SnAg₂BaS₄ (space group I222), -2.4% [010] uniaxial strain by evGW@r2SCAN -> theoretical E_g^dir 2.559 eV
InCaGe (space group C2/m), with the lattice vectors of SrInGe by DFT-HSE06 -> DOS near E_F (about ±0.2 eV) 0.235 states/eV per atom
ordered ZnS₀.₂₅Te₀.₇₅ (space group C2/m) by DFT-HSE06 -> theoretical bandgap energy 0.0 eV
ordered Cd₀.₈Mg₀.₂Te (space group R3m) by DFT-r2SCAN (remark: without LO-TO splitting) -> ω_max(Γ) 263 cm⁻¹
Ni₄Pt (space group I4/m), -4.5% [110] uniaxial strain by DFT-r2SCAN -> theoretical bandgap energy 0.0 eV
indium oxide (In₂O₃) (space group R3̄), +1.5% [112̄0]/[11̄00] shear strain by MACE-MPA-0+D3(BJ) (machine-learned potential) -> strain energy 0.694 meV per atom, τ 1.077 GPa
SnMg₄S₄Te (space group R3m) by DFT-r2SCAN -> cell volume per atom 21 Å³/atom
ordered W₀.₅Mo₀.₅S₁.₇₅Se₀.₂₅ (space group P3m1), +0.75% equibiaxial strain in (0001) by SCAN+rVV10 -> average in-plane stress (tensile positive) 2.252 GPa
niobium monosulfide (NbS) (space group P6̄m2) by r2SCAN-L -> cell volume per atom 16 Å³/atom [experimental value: volume = 15.55 Å³/atom (diffraction)]
YVN2 (space group P63/mmc) by DFT-PBEsol -> cell volume per atom 11 Å³/atom
ordered Hf₁.₅Zr₀.₅N₂Se (space group Cm) by DFT-PBEsol -> directionally averaged hole effective mass (harmonic mean) 0.387 m_0, Hill shear modulus 85.34 GPa, modulus of elasticity (Hill average) 218.6 GPa, highest Γ-point phonon frequency of the simulation cell 676.9 cm⁻¹, ΔH_mix relative to Hf₂N₂Se (P3̄m1) and Zr₂N₂Se (P3̄m1) 0.198 meV per atom, ν_H 0.281
CuBa₂O₂F (space group R3̄m), -1% equibiaxial strain in (0001) by DFT-PBEsol -> ε_s 12
Te2Se (space group R3m), at 1.5 GPa by rev-vdW-DF2 (remark: doubtful: two programs disagree under rev-vdW-DF2) -> average κ_L at 300 K 3.147 W m⁻¹ K⁻¹, lattice contribution to the thermal conductivity normal to the c axis at 300 K 3.950 W m⁻¹ K⁻¹, κ_L along the c axis at 300 K 1.540 W m⁻¹ K⁻¹, isotopically pure lattice thermal conductivity κ_pure at 300 K, averaged over x, y and z 3.188 W m⁻¹ K⁻¹
Pt₄Ti₃ (space group I4/mmm), +1.6% [100] uniaxial strain by DFT-r2SCAN -> lattice constant c 19.87 angstrom, theoretical density 13.74 g/cc, ⟨d_NN⟩ 2.632 angstrom, minimum first-shell coordination distance d_min of Ti 2.582 angstrom, first-shell Ti bond distance (max.) 3.399 angstrom, mean lateral strain ε_lat -0.666 %
AlZn₂Ti₃ (space group P4/mmm) by DFT-PBEsol (remark: without LO-TO splitting) -> ω_max(Γ) 319 cm⁻¹
AlHg₂AgTe₄ (space group I4̄2m), at p = 1.5 GPa by evGW0@r2SCAN -> theoretical E_g^dir 1.029 eV
CV₂ (space group P3̄m1), +2.4% [112̄0] uniaxial strain by PET-MAD-S 1.6 (machine-learned potential) -> cell volume per atom 11 Å³/atom [experimental value: unstrained CV2 (Pbcn): volume = 10.99 Å³/atom (diffraction)]
LaAuOS (space group Cmme) by DFT-r2SCAN (remark: without LO-TO splitting) -> ω_max(Γ) 448 cm⁻¹
Y2VPO8 (space group I-4m2) by DFT-r2SCAN -> directionally averaged hole effective mass (harmonic mean) 4.467 m_0, Hill shear modulus 56.76 GPa, modulus of elasticity (Hill average) 150.4 GPa, highest Γ-point phonon frequency of the simulation cell 1021 cm⁻¹, ΔH_mix relative to YPO₄ (I41/amd) and YVO₄ (I41/amd) 7.404 meV per atom, ν_H 0.325
ordered Al₁.₅In₀.₅S₃ (space group Cm) by DFT-HSE06 -> cell volume per atom 26 Å³/atom
SnHf₂S₃Se₃ (space group P3m1) by rVV10 -> cell volume per atom 25 Å³/atom
Cr₂TaN (space group Cmmm) by PBEsol+DMFT -> largest long-lived d-shell local moment in the paramagnetic state 0.368 Bohr magnetons, largest instantaneous d-shell moment m_inst 2.038 Bohr magnetons, m*/m_band 1.370
VTa₂Si₂C₅ (space group P3m1) by DFT-HSE06 -> theoretical bandgap energy 0.0 eV
ordered Mg₀.₅Zn₀.₅SnO₃ (space group Imm2) by MS1 (remark: doubtful) -> directionally averaged hole effective mass (harmonic mean) 1.421 m_0